Simulation summary

Crystal & Symmetry & System & Theory & Calculated E$_g$ [eV] & measured \\
\hline
CsRb$_2$At$_3$ & P-3m1 & +1% biaxial strain in the (0001) plane, other dimensions held & DFT-HSE06 & 3.89 & - \\
Al4NP3 & Amm2 & -0.75% biaxial strain in the (001) plane & DFT-HSE06 & 0.31 & - \\
Sc$_2$IrAg & Immm & - & DFT-HSE06 & 0.00 & - \\
ZnCdAl$_2$I$_8$ & P1 & - & HSE06+D3(BJ) & 3.33 & - \\
IrRu3 & Imm2 & - & HSEsol+SOC & 0.00 & - \\
Ag$_3$AsSe$_4$ & P-43m & -2.4% biaxial strain in the (111) plane & r²SCAN+D3(BJ) & 0.00 & - \\
half-Heusler TiIrSb & - & - & AM05 & 0.81 & optical gap 2.4 eV (diffuse reflectance) \\
Be2SnSiAs4 & I-4 & -0.8% biaxial strain in the (110) plane & DFT-HSE06 & 1.26 & - \\
ScLuTe$_3$ & Cmc2$_1$ & - & optB88-vdW & 0.69 & - \\
MgZn$_2$N$_2$ & P-3m1 & +1% biaxial strain in the (0001) plane & DFT (LDA) & 0.36 & - \\
SnPbTe$_2$ & P4/mmm & - & DFT-r2SCAN & 0.22 & - \\
CaRh2GeP & I4mm & - & DFT-HSE06 & 0.00 & - \\
ZrSiC$_2$ & P3m1 & -1.2% biaxial strain in the (0001) plane & GW (G0W0@r²SCAN) & 0.99 & - \\
InAlBSb$_3$ & P3m1 & - & MS0 & 0.00 & - \\
TaVNi$_6$ & Cmmm & - & HSEsol & 0.00 & - \\
ZnSiPSb & Cc & -0.75% biaxial strain in the (001) plane & DFT-PBEsol & 0.83 & - \\
orthorhombic LaScO$_3$ & - & +1.6% biaxial strain in the (001) plane & DFT (LDA) & 3.87 & unstrained LaScO3 (Pnma): band gap 6.0 eV (onset of optical conductivity) \\
Mg2GeO4 & Imma & at 12 GPa & DFT-r2SCAN & 4.12 & Mg2GeO4 (spinel, Fd-3m): optical gap 5.1 eV (film, spectroscopic ellipsometry) \\
MgInSc$_2$Ni & Cmcm & - & HSE12s & 0.00 & - \\
ordered Mg$_{0.75}$Cd$_{0.25}$O & Cmmm & - & DD-r²SCANH & 5.23 & - \\
YRhS & F-43m & - & DFT-HSE06 & 0.30 & - \\
HfTiZr$_6$Pd$_4$ & I4mm & - & r²SCAN+SOC & 0.00 & - \\
NaCa$_3$Zn$_2$ & P4mm & - & DFT-PBEsol & 0.00 & - \\
ZrSi2Ge & I4/mmm & on the lattice of ZrGa2Ge & rev-vdW-DF2 & 0.00 & - \\
Ti$_2$Pt$_2$NiCuAl$_2$ & P-4m2 & -2% uniaxial strain along [001] & DFT-r2SCAN & 0.00 & - \\
C2ZnN2S2 & P21/c & - & HSE12s & 3.91 & - \\
MnSi4 & Im-3m & on the lattice of MnGe4 & DFT-PBEsol & 0.00 & - \\
CuAlTe2 & R-3m & - & DFT-HSE06 & 0.00 & CuAlTe2 (I-42d): band gap 2.06 eV \\
Cs$_2$SiS$_3$ & C2/m & -2.25% uniaxial strain along [010] & DFT-HSE06 & 4.02 & - \\
In$_4$BAs$_2$PSb$_2$ & Cm & -1.6% biaxial strain in the (001) plane & DFT-PBEsol & 0.00 & - \\
NaLu$_2$NbO$_6$ & R3 & - & DFT-r2SCAN & 4.16 & - \\
VRuIrGa & F-43m & at 3 GPa & DFT-HSE06 & 0.00 & - \\